| compound | space group | system | functional | remark | calculated energy band gap [eV] | measured |
|---|---|---|---|---|---|---|
| ordered Hf<sub>0.5</sub>Zr<sub>0.25</sub>Ti<sub>0.25</sub>Se<sub>2</sub> | C2/m | ultrathin sheet, 1 layer | HSE12s | - | 0.9 | - |
| Zr<sub>2</sub>C | R-3m | (11-20) surface plane, 5.0 Å film | r2SCAN | - | 0.0 | - |
| Ca<sub>4</sub>Pd<sub>2</sub>CuAgP<sub>4</sub> | Imm2 | - | EV93 | - | 0.0 | - |
| Ba<sub>4</sub>Zn<sub>2</sub>PNAs<sub>2</sub> | Pm | - | PBEsol+D3(BJ) | - | 0.4 | - |
| Ca<sub>2</sub>PdAu | P2<sub>1</sub>/m | (0 1 0) surface plane, 4.5 Å film | WC | - | 0.0 | - |
| Ir<sub>6</sub>Al<sub>2</sub>B | Fm-3m | (1 1 1) surface plane, 13.6 Å film | HSE06 | - | 0.0 | - |
| ordered BiSbS<sub>1.5</sub>Te<sub>1.5</sub> | P2/m | ultrathin sheet, 1 layer | LDA | - | 0.2 | - |
| TiSe<sub>2</sub> | Fd-3m | (0 0 1) surface plane, 12.6 Å film | r2SCAN+SOC | doubtful: so small a gap may close between the k-points | 0.0 | bulk TiSe2 (1T, normal state (1x1x1), P-3m1): band gap = 0.07 eV (300 K, earlier equilibrium experiments) |
| La3NTeSe | P21/m | (110) surface, 3.8 Å film | PBEsol | - | 0.0 | - |
| In<sub>4</sub>Fe<sub>3</sub>RuGa<sub>4</sub> | Imm2 | - | PBEsol | - | 0.0 | - |
| ordered Zn<sub>0.3</sub>Cd<sub>0.1</sub>Hg<sub>0.6</sub>S<sub>0.4</sub>Te<sub>0.6</sub> | Pm | - | SG4 | - | 0.0 | - |
| Ti<sub>2</sub>PS<sub>2</sub> | R-3m | - | HSE06+D3(BJ) | - | 0.0 | - |
| VNi2Ga | P4/mmm | (110) surface, 7.4 Å film | LDA | - | 0.0 | - |
| Y3Sc2InN6 | C2/m | (100) surface, 5.0 Å film | HSE06 | - | 0.2 | - |
| Cs<sub>2</sub>PdTeO<sub>6</sub> | P-3m1 | - | vdW-DF2 | - | 2.2 | - |
| Ba<sub>2</sub>Mn<sub>2</sub>CoNiP<sub>4</sub> | C222 | - | HSE06 | - | 0.0 | - |